Calculated properties

We ran r2SCAN+rVV10 on C10H7ClO (Pna21) and found that its nearest neighbours (H–O) is 0.99 Å, its nearest neighbours (C–H) is 1.08 Å, its nearest neighbours (C–C) is 1.37 Å, its nearest neighbours (C–O) is 1.37 Å and its nearest neighbours (C–Cl) is 1.74 Å. We ran HSE06 on Ag2FeSbO6 (P21/c) and found that its sizes of the largest moments within atomic spheres (Fe) is 4.05 μB, its sizes of the largest moments within atomic spheres (Ag) is 0.47 μB and its sizes of the largest moments within atomic spheres (O) is 0.32 μB. We ran r²SCAN on Ba3Lu4O9 (R32) and found that its mean Bader basin volume (Ba) is 24.9 Å³, its mean Bader basin volume (Lu) is 12.1 Å³ and its mean Bader basin volume (O) is 15.1 Å³. We ran r²SCAN on BaFePu2N4 (Cmcm) and found that its formation energy is -1.13 eV/atom. When MgNiAs (R-3m) is calculated with r²SCAN, the mean Bader charge (Mg) is 1.64 e, the mean Bader charge (Ni) is -0.32 e and the mean Bader charge (As) is -1.32 e. When ScZrCu10 (Pmmm) is calculated with r²SCAN, the calculated band gap is 0.00 eV. In the lab, TiFe2 (P63/mmc) shows a bulk modulus of 193 GPa (powder, energy-dispersive XRD in diamond anvil cell). We ran r²SCAN on C15 TiFe2 (Fd-3m) and found that its shear modulus is 90.6 GPa, its Young's modulus is 225 GPa, its Poisson ratio is 0.24, its density is 6.66 g/cm³, its hydrostatic bulk modulus is 146 GPa and its universal anisotropy index is 0.20. We ran r²SCAN on Ag4Au3Sn2 (C2/m) and found that its reflectance (450 nm) is 69 %, its reflectance (550 nm) is 76 %, its reflectance (633 nm) is 79 % and its reflectance (650 nm) is 79 %.